{"compound": "NbIr2", "space_group": "I4/mmm", "method": "vdW-DF3-opt1", "calculated energy band gap [eV]": 0.00}
{"compound": "Ag3 Cr1 S4", "space_group": "#215", "method": "BLYP", "net magnetization [μB per atom]": 0.14}
{"compound": "Cl2 La2 O1 S3 Sn2", "space_group": "#6", "method": "PBEsol", "V/N [Å3/atom]": 28.3}
{"compound": "Bi2 O6 S1", "space_group": "#68", "method": "EV93", "calculated energy band gap [eV]": 2.91}
{"compound": "Cu1 F6 Li1 Sr1", "space_group": "#149", "system": "[1-100] axis strained uniaxially by +1.5%", "method": "PBEsol", "V/N [Å3/atom]": 13.2}
{"compound": "Al7 As2 Sb5", "space_group": "#160", "method": "PBEsol", "enthalpy of formation [eV per atom]": -0.18}
{"compound": "monoclinic Ag2CO3", "system": "biaxial ε∥ = -1.5%, (010) plane", "method": "PET-OMat-S+D3(BJ) (machine-learned potential)", "lowest zone-center optical phonon frequency (negative if imaginary) [cm^-1]": 21.00}
{"compound": "Ba2 Cr1 O6 Sb1", "space_group": "#225", "method": "PBEsol+U", "largest single-site spin moment (m_max) [μ_B]": 2.861}
{"compound": "Co2 Nb1 Zr2", "space_group": "#71", "system": "biaxial ε∥ = +2.4%, (001) plane", "method": "rVV10", "density of states within about 0.2 eV of the Fermi energy [states/eV per atom]": 0.897}
{"compound": "N1 Ti4", "space_group": "#221", "method": "HISS", "V/N [Å3/atom]": 14.1}
{"compound": "Mg4 Se2 Sn1 Te3", "space_group": "#160", "system": "biaxial ε∥ = -2%, (0001) plane", "method": "PET-OMat-S (machine-learned potential)", "remark": "without LO-TO splitting", "highest Γ-point phonon frequency [cm^-1]": 286}
{"compound": "Cr1 Se8 V3", "space_group": "#164", "method": "r2SCAN+rVV10", "spin polarization around the Fermi energy [%]": 74.06, "maximum zone-centre vibrational frequency of the computational cell [cm^-1]": 291.1, "largest single-site spin moment (m_max) [μ_B]": 2.810}
{"compound": "Cl3 Cs1 I2 Rb4", "space_group": "#71", "method": "HSE12s", "V/N [Å3/atom]": 43.8}
{"compound": "LaCoAl", "space_group": "C2/m", "method": "PBEsol", "remark": "doubtful", "free-carrier plasma energy averaged over all directions [eV]": 2.961}
{"compound": "RhPt2Zn", "space_group": "P4/mmm", "method": "SCAN", "V/N [Å3/atom]": 14.0}
{"compound": "La1 Pd1 Pt4", "space_group": "#216", "method": "PET-MAD-S 1.6 (machine-learned potential)", "polycrystalline longitudinal elastic wave velocity vl [km s⁻¹]": 3.853, "speed of sound (shear waves, polycrystal) [km s⁻¹]": 1.759, "θD^el [K]": 223.8}
{"compound": "Cu1 Ni1 Si2 Y1", "space_group": "#119", "method": "MACE-MPA-0 (machine-learned potential)", "V/N [Å3/atom]": 15.6}
{"compound": "O1 Zn1", "space_group": "#160", "system": "[0001] axis strained uniaxially by +1.5%", "method": "r2SCAN", "V/N [Å3/atom]": 11.9, "experiment": "unstrained O1 Zn1 (P63mc): volume 11.90 Å³/atom (293 K, diffraction)"}
{"compound": "TiVMoCo", "space_group": "F-43m", "method": "optB88-vdW", "enthalpy of formation [eV per atom]": -0.23}
{"compound": "MgLaCu2P2", "space_group": "P-3m1", "method": "PET-OMat-S (machine-learned potential)", "elastic tensor component C44 [GPa]": 33.46, "Hill-averaged Poisson ratio": 0.299, "polycrystalline longitudinal elastic wave velocity vl [km s⁻¹]": 5.095, "speed of sound (shear waves, polycrystal) [km s⁻¹]": 2.728, "θD^el [K]": 349.8}
{"compound": "Co1 N2 Ti4 Zn1", "space_group": "#38", "system": "biaxial ε∥ = -1.2%, (010) plane", "method": "LDA", "density of states within about 0.2 eV of the Fermi energy [states/eV per atom]": 0.592}
{"compound": "Y2BiSbS6", "space_group": "Pm", "method": "PET-OMAD-S (machine-learned potential)", "enthalpy of formation [eV per atom]": -1.23}
{"compound": "Cu6 Ge1 Sn1", "space_group": "#187", "method": "r2SCAN+SOC", "enthalpy of formation [eV per atom]": 0.04}
{"compound": "Ga1 Nb1 O4", "space_group": "#216", "system": "[110] axis strained uniaxially by +1.5%", "method": "N12", "strain energy Es [meV per atom]": 0.783, "applied uniaxial stress (σ > 0 for tension) [GPa]": 0.740}